First-principles data

Calculations on Se4VY [I4_1/a] with HLE17 yield an electron band mass of 1.62 mₑ.
Calculations on As3Sb3Sn2 [Fmm2] with WC yield a theoretical bandgap of 0.00 eV.
With LDA (VWN), we obtain for Ta [Pm-3n] a density of states within about 0.2 eV of the Fermi energy of 1.105 states/eV per atom.
Calculations on BiAlO3 [R-3] with r2SCAN+D3(BJ) (remark: without LO-TO splitting) yield a highest optical phonon frequency at Γ of 746 cm-1.
Calculations on O5Sr2W [C2/c] (ε_biax = +2.4% in the (001) plane) with HSE06 hybrid DFT yield a longest W–X distance (X = first-shell neighbor) of 1.918 Å and an out-of-plane strain normal to (001) of -1.099 %.
Calculations on KNaP2Zn2 [P-3m1] with SOGGA yield an elastic-constant Debye temperature TD of 363.1 K.
With LDA (VWN), we obtain for MgZnSi [F-43m] a density of states within about 0.2 eV of the Fermi energy of 0.179 states/eV per atom and an average band velocity magnitude at EF of 7.741 10⁵ m/s.
Calculations on Ag4BrCl3 [Pm-3m] with r2SCAN+D3(BJ)-ATM yield a mean atomic volume of 21.7 Å³ per atom.
Calculations on La2Mn2O3S2 [I4/mmm] (using the La2Fe2O3S2 cell parameters) with DFT (PBEsol) yield a density of states within about 0.2 eV of the Fermi energy of 0.430 states/eV per atom, a degree of spin polarisation around EF of -9.19 % and a largest local magnetic moment (spin contribution) of 3.105 Bohr magnetons.
With r2SCAN meta-GGA, we obtain for CaVO2H [P4/mmm] (remark: not the ground state; doubtful) a formation enthalpy of -2.15 eV/atom.
Calculations on RhSn2 [Fm-3m] with vdW-DF2 yield a density of states within about 0.2 eV of the Fermi energy of 0.511 states/eV per atom, an average band velocity magnitude at EF of 7.036 10⁵ m/s, a Hill shear modulus of 20.01 GPa, an aggregate Young's modulus Y (VRH) of 54.56 GPa, an elastic modulus C11 of 100.3 GPa and an elastic modulus C12 of 49.81 GPa.
Calculations on ferroelectric LiNbO3 [R3c] with DFT (PBEsol) yield a Hill shear modulus of 67.20 GPa, an aggregate Young's modulus Y (VRH) of 169.0 GPa, an elastic modulus C11 of 202.4 GPa, an elastic modulus C12 of 61.28 GPa, an elastic modulus C13 of 71.54 GPa and an elastic modulus C33 of 237.2 GPa. In experiments on LiNbO3 (R3c), the shear modulus is 66.86 GPa (trigonal, single crystal, 298 K, Hill average of single-crystal constants, adiabatic, ultrasonic pulse), the Young's modulus is 170 GPa, the C11 is 203 GPa (single crystal, constant field), the C12 is 53 GPa (trigonal, single crystal, 298 K), the C13 is 68.11 GPa (296 K, ultrasonic velocities) and the C33 is 245 GPa (single crystal, constant field).
With DFT (PBEsol), we obtain for Ga4ScTa2 [I4/mmm] a min. optical phonon freq. at Γ (imag. as negative) of 80.16 cm-1, a basal-plane ρe-ph at 300 K of 32.75 micro-ohm cm, a 300 K lattice-scattering resistivity along c of 23.12 micro-ohm cm, an electron-phonon coupling constant λ of 0.336 and an electron mean free path λ (300 K) of 6.598 nm.
With DFT (PBEsol), we obtain for CuHfTa [P4/nmm] a bulk modulus K of 157 GPa.
Calculations on Ge2S3Te [P3m1] with r2SCAN+rVV10 yield a min. optical phonon freq. at Γ (imag. as negative) of 21.69 cm-1.
Calculations on LaSiZn [P-6m2] (ε_biax = +3% in the (0001) plane) with HSE06 hybrid DFT (remark: without LO-TO splitting) yield a highest optical phonon frequency at Γ of 280 cm-1.
Calculations on hexagonal FeInO3 (at 9 GPa) with DFT (PBEsol) (remark: not the ground state) yield a density of states within about 0.2 eV of the Fermi energy of 0.640 states/eV per atom, a degree of spin polarisation around EF of -84.63 % and a largest local magnetic moment (spin contribution) of 2.255 Bohr magnetons.
With GAM, we obtain for AlCs2F6Na [Fm-3m] a total (electronic + ionic) dielectric constant of 7.7.
With PET-OMat-S (machine-learned potential), we obtain for CdHg3Te4 [I-42m] (+4.5% shear strain between [001] and [110]) a strain energy Es of 4.810 meV/atom and a shear component of the stress tensor of 0.919 GPa.
Calculations on Al2GaMgSr [Imm2] with DFT (PBEsol) yield a mean atomic volume of 22.3 Å³ per atom.
Calculations on Al5As2P3 [Imm2] with vdW-DF3-opt2 yield a mean atomic volume of 21.6 Å³ per atom.
Calculations on As2B3InSb2 [Amm2] (-4.5% biaxial strain in (001), no Poisson relaxation) with MACE-MPA-0 (machine-learned potential) yield a strain energy Es of 47.84 meV/atom and a half-trace of the in-plane stress tensor (compression negative) of -9.955 GPa.
With DFT-LDA, we obtain for Nb5W [C2/m] a mean atomic volume of 16.9 Å³ per atom.
With PBEsol+D3(BJ), we obtain for K2LiF3 [C2/c] (remark: doubtful: the cell and its end members may not have kept one structure) a mixing energy relative to KF and LiF in the Fm-3m structure of 120.8 meV/atom.